When Sc2SbTe (R-3m) is calculated with r2SCAN, the lattice constant a is 4.157 Å and the cell parameter along the c axis is 20.49 Å.

When Sc₄Sr₂SO₇ (C2/m, #12) is calculated with r2SCAN, the O–neighbour distance averaged over the 2 closest atoms is 2.123 Å and the S–neighbour distance averaged over the 2 closest atoms is 2.552 Å.

We ran MACE-MPA-0 (machine-learned potential) on MnHf₃Sc₃Te₂ (P-62m, #189) and found that its stiffness matrix element C44 is 45.26 GPa, its Poisson's ratio (Hill) is 0.276, its longitudinal acoustic velocity (polycrystalline average) is 3.646 km s⁻¹, its v_t (polycrystal) is 2.029 km s⁻¹ and its θ_D from elastic constants is 241.1 K.

We ran r2SCAN+D3(BJ)-ATM on neutral antisite Hf on the Al sublattice in AlHf₃N₂ (P6₃/mmc, #194) (48 atoms/cell) and found that its electronic density of states near the Fermi level (within about 0.4 eV) is 0.294 states/eV per atom.

We ran PBEsol on ordered MnNi₅Al₁.₅Ga₀.₅ (Amm2, #38) and found that its formation enthalpy is -0.33 eV/atom.

When undoped InAgO2 (R-3m) is measured, the optical gap is 1.9 eV (optical onset). We ran HSE06 on Rh at the In position in 3R-InAgO₂ (sublattice concentration 1/7) and found that its calculated widest gap in the density of states around E_F is 1.635 eV and its calculated HOMO-LUMO gap is 1.635 eV.

We ran HSE06 on the (010) surface of Cd₃SeTe₂ (Cc, #9) (20.2 Å thick film) and found that its average nearest-neighbor distance is 2.703 Å, its slab thickness between the outermost nuclei is 18.64 Å and its minimum interatomic distance is 2.595 Å.

When Rh3Bi2S2 (I213) is calculated with r2SCAN, the lattice constant a is 8.251 Å.

We ran vdW-DF-cx on Zn at the Cu position in InCuAu (I4mm, #107) (sublattice concentration 1/9) and found that its electronic density of states near the Fermi level (within about 0.4 eV) is 0.304 states/eV per atom.

We ran HSE06 on Al₈CuWTi₂ (Amm2, #38) and found that its electronic density of states near the Fermi level (within about 0.4 eV) is 0.320 states/eV per atom.

When the (110) surface of PdRb₂F₃Cl (Amm2, #38) (8.9 Å thick film) is calculated with r2SCAN, the calculated lowest direct band-gap energy E_dir is 1.772 eV.

When a neutral Sn-site vacancy (next to 2 Ge and 2 Si) in ordered Sn₀.₁₂₅Ge₀.₇₅Si₀.₁₂₅ (Cm, #8) (32 atoms/cell) is calculated with PBEsol, the electronic density of states near the Fermi level (within about 0.4 eV) is 0.194 states/eV per atom.